Simulation summary

Task: estimate the r2SCAN result for GeSn3TeSe3 (No. 74) (Imma-ordered, unlike-pair fraction 42%) (remark: doubtful: the cells may differ in a second way, such as a distortion that only some of them made, so their differences needn't come from the stated change).
Answer: ΔE vs. Amm2 order 24.91 meV/atom

Q: What does PET-MAD-S 1.6 (machine-learned potential) give for TiAgGe2 (P4/nmm) (remark: without LO-TO splitting)?
A: The highest optical phonon frequency at Γ is 257 cm⁻¹.

Q: What does HSE06 give for BS (No. 186) (remark: doubtful)?
A: The mean magnitude of the group velocity on the Fermi surface is 9.636 10⁵ m/s.

Task: estimate the vdW-DF3-opt2 result for P (No. 205).
Answer: V/N 31.4 Å³ per atom
Experiment gives P (Cmce) a volume of 19.03 Å³/atom (293 K, diffraction).